Simulation summary

We ran DFT-PBEsol on Y$_{4}$Te$_{3}$S$_{4}$ (space group C2/m) and found that its volume per atom is 26.6 Å3/atom.
We ran DFT-r2SCAN on NbW4Mo2 (space group Cm) and found that its volume per atom is 16.1 Å3/atom.
When Ti$_{2}$CoAl$_{5}$ (space group P4/mmm) (at 4.5 GPa) is calculated with DFT-PBEsol, the cell parameter a is 5.449 Å, the c lattice constant is 3.784 Å, the density ρ is 4.279 g/cm^3, the ⟨d$_{NN}$⟩ is 2.641 Å, the shortest Al nearest-neighbour distance is 2.592 Å and the longest Al–neighbour distance in the first coordination sphere is 2.857 Å.
When Sr2P2O2Se3 (space group C2/m) is calculated with MACE-MPA-0 (machine-learned potential) (remark: without LO-TO splitting), the maximum zone-center phonon frequency (no LO-TO splitting) is 836 cm⁻¹.
We ran MS-PBEl on HfTa2Mn3 (space group P4/mmm) and found that its calculated bandgap energy is 0.00 eV.
When C$_{12}$H$_{14}$Ru (space group P2$_{1}$2$_{1}$2$_{1}$) (at 1.5 GPa) is calculated with rVV10 (remark: without LO-TO splitting), the maximum zone-center phonon frequency (no LO-TO splitting) is 3133 cm⁻¹.
We ran HSEsol on Mg$_{4}$SnTe$_{4}$Se (space group Cm) and found that its calculated bandgap energy is 1.93 eV.
We ran DFT-PBEsol on PtPd2Zn6 (space group C2/m) and found that its average DOS within approximately ±0.2 eV of the Fermi level is 0.253 states/eV per atom.
When Mn$_{2}$AlSi (space group I4/mmm) (magnetic moments reversed on every other (100) plane) is calculated with r2SCAN-L (remark: doubtful: it includes the strain energy of another functional's geometry), the total energy relative to the ferromagnetically initialized calculation is 94.64 meV per Mn atom.
We ran MN15-L on CoNiAl$_{2}$ (space group Pmma) (+2% biaxial strain parallel to (010)) and found that its average DOS within approximately ±0.2 eV of the Fermi level is 0.479 states/eV per atom.
When CsCl-type RhAl (-1% biaxial strain parallel to (110)) is calculated with PET-MAD-S 1.6 (machine-learned potential), the strain energy E$_{s}$ is 3.044 meV atom⁻¹ and the ⟨σ$_{∥}$⟩ (tension positive) is -3.783 GPa.
When KAuSe (space group Cmcm) is calculated with MS2, the calculated direct band gap is 2.354 eV.
We ran MACE-MPA-0 (machine-learned potential) on Rh$_{5}$Pt$_{4}$ (space group I4/mmm) and found that its volume per atom is 14.8 Å3/atom.
We ran rev-vdW-DF2 on KHCl$_{2}$ (space group P2$_{1}$/m) (with the lattice vectors of TlHCl$_{2}$) and found that its ⟨d$_{NN}$⟩ is 1.933 Å and its average of the 9 shortest interatomic distances from the K site is 3.219 Å.
When V$_{3}$Hf$_{4}$Ga (space group Pmmm) is calculated with DFT-r2SCAN (remark: doubtful), the local orbital moment on the most magnetic species is -0.122 Bohr magnetons.
When AgCuHgSnSe$_{4}$ (space group Ama2) is calculated with DFT (LDA), the volume per atom is 25.5 Å3/atom.
We ran r2SCAN+rVV10 on Hf$_{2}$TiTe$_{6}$ (space group C2/m) and found that its average DOS within approximately ±0.2 eV of the Fermi level is 0.263 states/eV per atom.
We ran TASK on Sb2SeO6 (space group Ccce) and found that its harmonic average of the effective mass of holes over crystal directions is 1.347 m0 and its median of the optical transition energies is 7.240 eV.
We ran rVV10+SOC on C$_{32}$H$_{22}$CuN$_{8}$O$_{4}$S$_{4}$ (space group P1) (at 4 GPa) (remark: doubtful) and found that its net magnetic moment μ is 0.00 μB per atom.
We ran DSH on C8H10 (space group P21/c) (at 1 GPa) and found that its calculated bandgap energy is 6.81 eV.
When Nb$_{2}$VC (space group P6$_{3}$/mmc) is calculated with SevenNet-l3i5 (machine-learned potential), the E$_{f}$ is -0.11 eV atom⁻¹.
When HfIrCuIn (space group F$\bar{4}$3m) is calculated with DFT-r2SCAN, the density ρ is 13.69 g/cm^3, the ⟨d$_{NN}$⟩ is 2.786 Å, the cell parameter a is 6.435 Å and the average of the 8 shortest interatomic distances from the Hf site is 2.786 Å.
When InAl$_{5}$SbAs$_{5}$ (space group P3m1) is calculated with DFT-r2SCAN, the electron band mass is 0.18 m0.
When FeC6Ge2N6 (space group P-3) (at 2 GPa) is calculated with rev-vdW-DF2 (remark: doubtful: the cells may differ in a second way, such as a distortion that only some of them made, so their differences needn't come from the stated change), the calculated direct band gap is 3.674 eV.
When AgBC$_{4}$N$_{4}$ (space group P$\bar{4}$3m) is calculated with DFT-HSE06 (remark: doubtful), the harmonic average of the effective mass of holes over crystal directions is 5.069 m0.
When Al$_{2}$PbZrO$_{6}$ (space group R3) (ordering with R3 symmetry, 23% of pairs unlike) is calculated with DFT-PBEsol, the E − E(R3 order, 100% unlike pairs) is 66.07 meV atom⁻¹.
When Zr4SiN5 (space group R-3m) (at 6 GPa) is calculated with DFT (LDA), the average DOS within approximately ±0.2 eV of the Fermi level is 0.337 states/eV per atom.
When N-Nb$_{2}$O$_{5}$ is calculated with DFT-r2SCAN, the volume per atom is 14.1 Å3/atom. When Nb2O5 (C2/c) is measured, the volume is 11.91 Å³/atom (diffraction).
We ran r2SCAN+rVV10 on Sn$_{2}$SeTe (space group Cm) and found that its E$_{f}$ is -0.35 eV atom⁻¹.
When TiRhPtCu (space group Pmmm) (at 6 GPa) is calculated with LDA+SOC, the volume per atom is 12.9 Å3/atom.
We ran DFT-HSE06 on Au$_{6}$Cd (space group R$\bar{3}$) (with the lattice vectors of Au$_{6}$Ga) and found that its calculated bandgap energy is 0.00 eV.
We ran M11 on PbSnMgTe$_{3}$ (space group C2) and found that its calculated bandgap energy is 4.50 eV.